First-principles data

When Ta₅V₃N₆ (tantalum vanadium nitride) (C2/m) is calculated with HSE12+SOC, the volume is 10.7 Å³/atom.

When CdB₂C₈N₈ (P3̄m1) is calculated with rev-vdW-DF2, the elastic constant C33 is 27.88 GPa, the elastic constant C44 is 5.62 GPa and the Poisson's ratio (Hill average) is 0.333.

We ran DFT-PBEsol on InGa4Al2N7 (R3m) and found that its hole mass (harmonic mean over directions) is 0.666 m_e.

We ran r2SCAN+D4 on C₁₈H₈N₄O₂ (C2/m) (at p = 4 GPa) and found that its volume is 8.3 Å³/atom. In experiments on C18H8N4O2 (C2/m) at ambient pressure, the volume is 10.04 Å³/atom (296 K, diffraction).

When InCoI3 (C2/m) is calculated with r2SCAN+rVV10, the volume is 37.6 Å³/atom.

When MnGeSe₄ (P2/m) (AFM, alternating (100) planes) is calculated with DFT (LDA), the net magnetic moment is 0.00 μB/atom.

When Ba₂UNiO₆ (barium uranium nickel oxide) (Fm3̄m) is calculated with DFT-HSE06, the theoretical band gap is 3.11 eV.

When MgCdZn2O4 (I-42m) is calculated with DFT-PBEsol, the hole mass (harmonic mean over directions) is 0.531 m_e.

When intermetallic Zr₄Pd₃Au (Pm) is calculated with MACE-MPA-0 (machine-learned potential), the bulk modulus is 111 GPa.

When CePtPO (P4/nmm) (at 4 GPa) is calculated with DFT-r2SCAN, the volume is 15.8 Å³/atom.

When LiScSe2 (P3m1) is calculated with HSEsol, the mean electron effective mass is 0.78 m_e.

We ran PET-OMat-S (machine-learned potential) on Ag₃BiTe₄ (silver bismuth telluride) (C2/m) and found that its formation energy is -0.09 eV/atom.

We ran BLYP+D3(BJ) on Ag₃GeF₇ (R3m) (-1.5% [112̄0] uniaxial strain) and found that its theoretical smallest direct gap is 0.847 eV.

We ran DFT-HSE06 on cubic perovskite AgNiF3 (Pm-3m) and found that its largest spin moment on one atom is 1.780 μB.

When InAlWO₆ (indium aluminum tungsten oxide) (P3̄1c) is calculated with DFT-r2SCAN, the mean electron effective mass is 1.03 m_e.

We ran DFT-PBEsol on InCr₄NiSe₈ (indium chromium nickel selenide) (F4̄3m) (remark: doubtful) and found that its lattice constant a is 10.42 Å, its density is 5.952 g/cm³ and its mean distance to the nearest neighbour is 2.450 Å.